PET-OMat-S (machine-learned potential) predicts that Ba2GaSi5In2 [Amm2] has an aggregate shear-wave velocity VS of 2.052 km s⁻¹ and a Debye temperature ΘD from the average sound velocity of 237.1 K.
SevenNet-l3i5 (machine-learned potential) gives PbSnC2Si8 [P1] a Debye temperature ΘD from the average sound velocity of 304.8 K.
PET-OMat-S+D3(BJ) (machine-learned potential) gives YAgS2 [P2/m] a formation enthalpy of -1.44 eV per atom.
GGA-PBEsol predicts that ScLiTe2 [P-3m1] has a harmonic mean of the directional hole effective masses of 0.252 mₑ, a G_Hill of 27.23 GPa, an E_Hill of 66.19 GPa, a stiffness matrix element C11 of 80.99 GPa and a stiffness matrix element C12 of 26.70 GPa.
PBEsol0 predicts that Tl2CsI3 [P-3m1] (at the lattice parameters of CsK2I3) has a calculated lowest direct band-gap energy E_dir of 3.907 eV.
optPBE-vdW gives Pt2CoAl [P4/mmm] a softest optical mode frequency at q = 0 (negative if unstable) of 66.06 cm^-1.
HSE gives VNb3 [Cmcm] an electronic DOS in a window of about ±0.2 eV centered on the Fermi energy of 1.227 states/eV per atom.
GGA-PBEsol gives W4VC5 [P-6m2] a bulk elastic modulus of 383 GPa.
PET-OMat-S (machine-learned potential) predicts that AlGa2AsSb2 [P3m1] (+0.75% strain applied along the [0001] axis) has a strain energy of 0.464 meV atom⁻¹ and a uniaxial normal stress (compression negative) of 0.714 GPa.
MACE-MPA-0 (machine-learned potential) predicts that Heusler AlNi2Hf has an atomic volume of 14.1 Å3/atom.
SevenNet-l3i5 (machine-learned potential) gives Rb5NaO2Te [P4/mmm] (remark: without LO-TO splitting) a highest-frequency Γ mode without LO–TO splitting of 404 cm^-1.
HSE gives RhNi3Al4 [Im-3m] an electronic DOS in a window of about ±0.2 eV centered on the Fermi energy of 0.385 states/eV per atom.
GGA-PBEsol predicts that Zn3Cd [Pm-3m] has an electronic DOS in a window of about ±0.2 eV centered on the Fermi energy of 0.320 states/eV per atom, a direction-averaged ωp of 11.37 eV and a (ρλ)_avg over directions of 6.047 10⁻¹⁶ Ω m².
SevenNet-0 (machine-learned potential) predicts that CuPdBa2 [R3m] has a softest optical mode frequency at q = 0 (negative if unstable) of 37.18 cm^-1.
r²SCAN+D3(BJ) gives TiPtS3Se [P3m1] (-1.6% biaxial strain in the (0001) plane) an atomic volume of 19.6 Å3/atom.
r²SCAN gives TiSc2N [Immm] (at the lattice parameters of Sc2ZrN) an electronic DOS in a window of about ±0.2 eV centered on the Fermi energy of 0.794 states/eV per atom, a mean Fermi velocity ⟨vF⟩ of 2.398 10⁵ m/s, a direction-averaged ωp of 2.889 eV and a (ρλ)_avg over directions of 16.94 10⁻¹⁶ Ω m².
Stillinger-Weber (force field) gives ZnCd3SeS2Te [Cm] a bulk elastic modulus of 61 GPa.
optB86b-vdW predicts that ordered GaTe0.5Se0.5 [R-3m] (+3% [11-20]/[1-100] shear strain) has a calculated Eg of 0.00 eV. Measurements on GaTe0.5Se0.5 (alloy, monoclinic, C2/m) find a band gap of 1.8 eV (nanostructure, photoluminescence).
PET-OMAD-S (machine-learned potential) predicts that ordered MoGe0.5Si1.5 [P4/nmm] has a formation enthalpy of -0.49 eV per atom.
HSE gives B3GaSb4 [P3m1] (remark: doubtful: it includes the strain energy of another functional's geometry) a formation enthalpy of 0.32 eV per atom.
r²SCAN predicts that rhombohedral KNbO3 [R3m] has a directionally averaged lattice thermal conductivity κL at room temperature of 9.327 W/(m·K), a basal-plane (⊥ c) lattice thermal conductivity at room temperature of 9.509 W/(m·K), a c-axis lattice thermal conductivity at room temperature of 8.963 W/(m·K) and a mean κ_lat of the monoisotopic crystal at room temperature of 9.383 W/(m·K). Experimentally, KNbO3 (orthorhombic, Amm2) has a thermal conductivity of 4 W/(m K).
GGA-PBEsol gives CrW3 [Fm-3m] a formation enthalpy of 0.06 eV per atom.
vdW-DF2 gives AlAgO2 [I-42d] a formation enthalpy of -2.30 eV per atom.
PET-OMAD-S (machine-learned potential) predicts that CaSnO3 [R-3] (remark: without LO-TO splitting) has a highest-frequency Γ mode without LO–TO splitting of 594 cm^-1.
MACE-MPA-0 (machine-learned potential) gives AlGa2N2P [Imm2] an atomic volume of 14.0 Å3/atom.
PBEsol+DMFT gives Ti5CrSe6 [P-31m] a max. long-lived d moment (PM state) of 3.696 μB and a highest instantaneous on-site magnetic moment of the d electrons of 3.913 μB.
HSE gives CuNiTa [P-6m2] a Debye temperature ΘD from the average sound velocity of 329.9 K.
GGA-PBEsol predicts that ordered PdGe0.5Si0.5 [Pmc21] (remark: without LO-TO splitting) has a highest-frequency Γ mode without LO–TO splitting of 349 cm^-1.
GFN1-xTB (tight binding) gives cubic TiC (uniaxially strained by +1.5% along [001], zero transverse strain) a softest optical mode frequency at q = 0 (negative if unstable) of 334.5 cm^-1.
GGA-PBEsol predicts that 3C-SiC [F-43m] (-0.5% biaxial strain in the (111) plane) has a strain energy of 1.062 meV atom⁻¹ and a direction-averaged in-plane stress σip (positive for tension) of -3.030 GPa.
PET-OMAD-S (machine-learned potential) predicts that NbSi4C5 [I-4] has an atomic volume of 11.1 Å3/atom.
r²SCAN gives ordered Sn1.5Ge1.5N4 [R-3m] (remark: doubtful: two programs disagree under PBEsol) a formation enthalpy of 0.07 eV per atom.